Calculated properties

* trigonal FeNiAsBr [No. 156]: LDA density of states within about 0.2 eV of the Fermi energy 1.209 states/eV per atom, Fermi-surface average of v$_F$ 1.811 10⁵ m/s, spin polarization P close to the Fermi level -38.08 %, maximum local spin moment 2.034 μ_B
* InAl2P2As [Imm2]: GW (G0W0@PBEsol) calculated smallest direct gap 1.803 eV
* SrTaP2Cl [Ima2]: PBEsol density of states within about 0.2 eV of the Fermi energy 0.185 states/eV per atom
* tetragonal ordered In$_{0.25}$Ga$_{0.25}$Al$_{0.5}$Sb [No. 115]: PBE volume 31.6 Å3/atom
* MgCoTi2O6 [R3]: PET-OMat-S (machine-learned potential) lowest optical phonon frequency at Γ (imaginary shown as negative) 168.2 cm-1
* monoclinic Co$_2$PtNiSi$_4$ [No. 6], -2.4% uniaxial strain along [010]: SevenNet-l3i5 (machine-learned potential) energy relative to the unstrained structure 1.203 meV atom⁻¹, tension-positive uniaxial stress -1.264 GPa
* B2 MnNi [No. 221], on the lattice of MnZn: r2SCAN net magnetization 2.46 μB per atom
* orthorhombic KLaRu$_2$O$_6$ [No. 38], +3.6% biaxial strain in the (001) plane: PBEsol a-axis lattice constant 7.619 Å, cell length b 3.333 Å, unit-cell edge length c 9.784 Å, mass per unit volume 6.365 g/cm³, mean nearest-neighbor separation 2.106 Å, minimum distance from Ru to its nearest neighbors 1.891 Å
* tetragonal ordered Ga$_{0.5}$Al$_{0.5}$P [No. 115], -1% biaxial strain in the (001) plane: PBE orientationally averaged effective hole mass (harmonic average) 0.273 m0, energy relative to the unstrained structure 1.849 meV atom⁻¹, average in-plane stress (σ$_{xx}$ + σ$_{yy}$)/2 (tensile > 0) -1.364 GPa
* Li17Ni3Sn6 [P31m]: PBE volume 16.9 Å3/atom
* monoclinic Si$_2$GeN$_4$ [No. 11]: PBEsol minimum distance from Si to its nearest neighbors 1.732 Å, largest Si–ligand distance in the first coordination shell 1.753 Å
* orthorhombic As$_2$Se$_5$ [No. 43]: rev-vdW-DF2 (remark: doubtful: it relaxed to a cell whose proportions differ from the given one's by over 8%) orientationally averaged effective hole mass (harmonic average) 0.879 m0, G$_H$ 3.00 GPa, VRH Young's modulus 8.01 GPa, Poisson's ratio ν$_H$ in the Hill approximation 0.334, speed of sound (longitudinal, polycrystalline) 1.669 km s⁻¹
* α-PbO2-type GeO$_2$ [No. 60]: SevenNet-l3i5 (machine-learned potential) volume 9.5 Å3/atom [observed: GeO2 (P42/mnm): volume = 9.21 Å³/atom (diffraction)]
* orthorhombic SbCoO$_2$S [No. 25]: rev-vdW-DF2 (remark: not the ground state) mass per unit volume 5.596 g/cm³, mean nearest-neighbor separation 2.025 Å, a-axis lattice constant 3.549 Å, cell length b 4.202 Å, unit-cell edge length c 4.871 Å, average nearest-neighbor distance at the 8-coordinate Sb site 2.681 Å
* trigonal WSiC$_2$ [No. 156], +2.25% biaxial strain in the (0001) plane: PBE calculated bandgap 0.00 eV
* rhombohedral KNbO$_3$, +1% uniaxial strain along [11-20]: PBE CBM effective mass 0.62 m0